Simulation summary

| compound | space group | case | theory | remark | calculated Eg [eV] | experimental value |
|---|---|---|---|---|---|---|
| AlGaIn2N4 | P3m1, no. 156 | +0.8% (0001) biaxial strain | HSE06@PBE | - | 1.5 | - |
| SiGe | P-6m2, no. 187 | +0.8% (10-10) biaxial strain | HSE06 | doubtful: the step to a band edge, which was taken from another method's bands, may not hold here | 0.6 | Si0.5Ge0.5 (alloy, amorphous): optical gap = 1.45 eV (film, hydrogenated a-Si,Ge:H, about 50 at.% Ge, glow discharge, Tauc plot) |
| orthorhombic ferrous disulfide | - | uniaxially strained by +1.6% along [001] | r2SCAN | - | 1.4 | - |
| GeSiN2O | P21, no. 4 | -0.75% (100) biaxial strain | r2SCAN | - | 4.5 | - |
| WZrN2 | P-3m1, no. 164 | - | PBEsol | - | 0.0 | - |
| LiNaO2 | P3m1, no. 156 | - | HSEsol | - | 3.9 | - |
| Cd8SSe4Te3 | P3m1, no. 156 | - | r²SCAN0 | - | 1.7 | - |
| ZnMg3O4 | Pm-3m, no. 221 | applied [001]–[110] shear of +3.6% | r2SCAN | - | 3.0 | - |
| Ga2InAlS6 | R3, no. 146 | uniaxially strained by +3% along [11-20] | PBE | - | 1.0 | - |
| FeBi2YO6 | R3, no. 146 | - | PBE0 | - | 3.9 | - |
| Ga2AlN3 | R3 | -1.2% biaxial strain in the (0001) plane | HSE06@PBE | - | 3.8 | Ga2AlN3 (alloy, P63mc): band gap = 4.09 eV (film, photoluminescence peak) |
| Ga3P2N | Cc | +2% uniaxial strain along [100] | PBEsol | - | 0.9 | - |
| strontium aluminum niobate | P4/mmm, no. 123 | - | GW (G₀W₀@PBE) | - | 2.3 | - |
| osmium | P63/mmc, no. 194 | - | rev-vdW-DF2 | - | 0.0 | band gap = 0 eV (a metal, no gap) |
| ZrI4 | P-43m | - | GW (G₀W₀@PBE) | - | 4.4 | - |
| Ge2STe | Pm, no. 6 | -1.6% (100) biaxial strain | PBE | doubtful: the gap is so narrow that the bands may be crossed or inverted | 0.1 | - |